We ran MS2 on rocksalt strontium sulfide and found that its average volume per atom is 27 Å^3/atom. Experiment gives it a volume of 27.14 Å³/atom (diffraction).
When chalcopyrite copper aluminum disulfide is calculated with PBEsol, the average volume per atom is 18 Å^3/atom. Experimentally, it has a volume of 18.38 Å³/atom (diffraction).
We ran PBE+D2 on 3C-silicon carbide (F-43m, #216) and found that its average volume per atom is 10 Å^3/atom. As measured, it has a volume of 10.35 Å³/atom (diffraction).
We ran MACE-MPA-0 (machine-learned potential) on Al5PtTh2 (Amm2, #38) and found that its average volume per atom is 21 Å^3/atom.
We ran PBEsol on In2PSb (R3m, #160) and found that its average volume per atom is 30 Å^3/atom.
We ran PBE on FeGe2Mo (P21, #4) and found that its average volume per atom is 15 Å^3/atom.
We ran PBE on NiPt3Si4 (Cmc21, #36) and found that its average volume per atom is 15 Å^3/atom.
When N6TaV5 (P-62m, #189) is calculated with r²SCAN, the average volume per atom is 9 Å^3/atom.
We ran PBEsol on In3Al2P3As2 (R3m) and found that its average volume per atom is 24 Å^3/atom.
We ran r²SCAN on alpha-potassium bifluoride and found that its average volume per atom is 13 Å^3/atom. When it is measured, the volume is 13.68 Å³/atom (diffraction).
When CoCuSi4 (R-3m) is calculated with PBEsol, the average volume per atom is 13 Å^3/atom.
We ran PBEsol on CuPt-ordered As2GaIn and found that its average volume per atom is 25 Å^3/atom.
When As2BIn3Sb2 (Amm2, #38) is calculated with PET-OMAD-S (machine-learned potential), the average volume per atom is 27 Å^3/atom.
When As2CdLi2Zn (P-4m2, #115) is calculated with rev-vdW-DF2, the average volume per atom is 20 Å^3/atom.
We ran PET-OMat-S (machine-learned potential) on Sn3GeSi8 (P1) and found that its average volume per atom is 24 Å^3/atom.
When HfO6Sr2Zr (I4/m, #87) is calculated with PBE, the average volume per atom is 14 Å^3/atom.
We ran LDA on N2NbTa (Imm2, #44) and found that its average volume per atom is 10 Å^3/atom.
We ran SevenNet-l3i5 (machine-learned potential) on AlGaLa2O6 (I4/m, #87) and found that its average volume per atom is 12 Å^3/atom.
When Hg4Te3Se (P-43m) is calculated with PBEsol, the average volume per atom is 33 Å^3/atom.
We ran MACE-MPA-0+D3(BJ) (machine-learned potential) on baddeleyite titanium dioxide and found that its average volume per atom is 10 Å^3/atom. Experiment gives TiO2 (P21/c) a volume of 8.68 Å³/atom (diffraction).
When HgZn3Te3Se (Cm) is calculated with PET-MAD-S 1.6 (machine-learned potential), the average volume per atom is 29 Å^3/atom.
When Mo2S6Zr (Cm, #8) is calculated with GFN1-xTB (tight binding), the average volume per atom is 19 Å^3/atom.
When Al4As3Bi (P-4m2, #115) is calculated with PBE, the average volume per atom is 26 Å^3/atom.
When chalcopyrite As2MgSn is calculated with r²SCAN, the average volume per atom is 28 Å^3/atom.